Calculated properties

Rb₂Sn₂O₃ (Pmmn) was studied in DFT-PBE, where its volume per atom equals 25 Å3/atom. Measurements on Rb2Sn2O3 (R-3m) find a volume of 23.07 Å³/atom (diffraction).

RbFeBr₃ (Amm2) was studied in DFT-PBE, where its E_form equals -1.0 eV per atom.

ZnNi₂Co₂O₅ (I4/mmm) was studied in r²SCAN+U, where its mass density equals 6.67 g/cm³ and its energy relative to the most stable decomposition products equals 26 meV/atom.

Within HSEsol, RbCu₂I₃ (Cmcm) is found to have a magnetic moment of 0.0 μB/atom.

Within DFT-r2SCAN, Th3Sn (Pm-3m) is found to have a volume per atom of 30 Å3/atom.

Within DFT-r2SCAN, Pd₆PtHg₂Tl (Cmmm) is found to have a mass density of 14.38 g/cm³, an energy relative to the most stable decomposition products of 31 meV/atom, an E_coh of 3.50 eV per atom and an electronic DOS g(E_F) of 0.68 per eV per atom.

La₃BN₄ (Cmc2₁) was studied in DFT-r2SCAN, where its mass density equals 6.48 g/cm³, its energy relative to the most stable decomposition products equals 6 meV/atom and its E_coh equals 6.20 eV per atom.

Li₂GeAs₂ (Ibam) was studied in DFT-r2SCAN, where its volume per atom equals 21 Å3/atom.

Within r²SCAN+rVV10, CsAgCdTe₂ (I4̄m2) is found to have a magnetic moment of 0.0 μB/atom.

Within DFT-PBE, Nb₂Ni₂RuSi₄ (Cmce) is found to have a magnetic moment of 0.0 μB/atom.

Within r²SCANh, potassium yttrium carbonate (P6̄) is found to have a magnetic moment of 0.0 μB/atom.

Within DFT-r2SCAN, uranium diarsenide (Pnma) is found to have a calculated band gap of 0.0 eV. Experimentally, UAs2 (P4/nmm) has a band gap of 0 eV (a metal, no gap).